Computed values

[PET-MAD-S 1.6 (machine-learned potential)] germanium carbide [#160]: E_f = 0.35 eV/atom
[LDA] cesium rubidium fluoride (Cs3RbF4) [#65] (remark: doubtful: it includes the strain energy of another functional's geometry): E_f = -2.82 eV/atom
[WC] sodium niobium oxide (Na3NbO8) [#121] (remark: doubtful: it includes the strain energy of another functional's geometry): E_f = -1.39 eV/atom
[GGA-PBE] tantala [#59]: E_f = -2.85 eV/atom; vs observed: Ta2O5 (phase not stated): formation enthalpy = -2099.6 kJ/mol, or -3.1087 eV/atom
[PET-OMat-S (machine-learned potential)] calcium thallium silicide (CaTl2Si2) [#99]: E_f = 0.27 eV/atom
[GGA-PBEsol] vanadium manganese boride (VMnB4) [#47]: E_f = -0.54 eV/atom
[LDA] Sn2Si3C5 [#160] (remark: doubtful: it includes the strain energy of another functional's geometry): E_f = 0.69 eV/atom
[GGA-PBE] intermetallic CdIn [#221]: E_f = 0.05 eV/atom
[r²SCAN] platinum indium arsenide (Pt5InAs) [#123]: E_f = -0.41 eV/atom
[SCAN] lithium scandium sulfide (LiScS2) [#166]: E_f = -2.08 eV/atom
[GGA-PBEsol] Sr2PNbO6 [#123]: E_f = -2.50 eV/atom
[GGA-PBE] barium titanium tin oxide (Ba3Ti2SnO9) [#65]: E_f = -2.76 eV/atom
[GGA-PBE] intermetallic AgCu5Sn2 [#6] (remark: doubtful: it includes the strain energy of another functional's geometry): E_f = 0.05 eV/atom
[PET-OMat-S (machine-learned potential)] Cd2AsCl [R-3m]: E_f = -0.40 eV/atom
[PBE+D3(BJ)-ATM] sodium lithium oxide (NaLiO2) [#156]: E_f = -1.24 eV/atom
[PBE+D3(BJ)] Ta2Re2S5Te3 [Cm]: E_f = -0.66 eV/atom
[MACE-MPA-0 (machine-learned potential)] PbGe4 [I-4m2]: E_f = 0.14 eV/atom
[r²SCAN] W2S3Se [P-6m2], P-6m2 order with 20% unlike pairs (remark: doubtful: it includes the strain energy of another functional's geometry): E_f = -0.82 eV/atom
[GGA-PBEsol] intermetallic W2Ta [#139]: E_f = -0.11 eV/atom
[PET-OMAD-S (machine-learned potential)] GaB3N4 [#12] (remark: doubtful: it includes the strain energy of another functional's geometry): E_f = -0.75 eV/atom
[GGA-PBEsol] BeS3 [P-421m]: E_f = -0.14 eV/atom
[r²SCAN] La2Mn2N3Cl3 [#187] (remark: doubtful: it includes the strain energy of another functional's geometry): E_f = -1.19 eV/atom
[SCAN] TiHfCN [#8] (remark: doubtful: it includes the strain energy of another functional's geometry): E_f = -1.53 eV/atom
[GGA-PBE] Mo4SeTe7 [#156] (remark: doubtful: it includes the strain energy of another functional's geometry): E_f = -0.32 eV/atom
[PET-OMat-S (machine-learned potential)] copper zinc arsenide (CuZn4As3) [#187]: E_f = 0.09 eV/atom
[GGA-PBEsol] Co2Ni2SiGe3 [#6]: E_f = -0.41 eV/atom
[optB88-vdW] sodium palladium silicide (NaPdSi2) [#63]: E_f = -0.15 eV/atom
[GGA-PBEsol] D022 titanium trialuminide: E_f = -0.41 eV/atom; vs observed: formation enthalpy = -149.6 kJ/mol, or -0.38763 eV/atom (from fcc Al and alpha-Ti)
[GGA-PBE] R-Nb2O5 [C2/m] (remark: doubtful: it includes the strain energy of another functional's geometry): E_f = -2.64 eV/atom; vs observed: Nb2O5 (phase not stated): formation enthalpy = -1905 kJ/mol, or -2.821 eV/atom (298 K)
[MACE-MPA-0 (machine-learned potential)] Heusler MnCo2Si: E_f = -0.45 eV/atom; vs observed: formation enthalpy = -169 kJ/mol (at 298 K, by direct synthesis calorimetry)
[GGA-PBEsol] intermetallic RuNiZnSn [#99] (remark: doubtful: it includes the strain energy of another functional's geometry): E_f = -0.08 eV/atom
[PET-OMat-S (machine-learned potential)] VReS2Te2 [#187] (remark: doubtful: it includes the strain energy of another functional's geometry): E_f = -0.30 eV/atom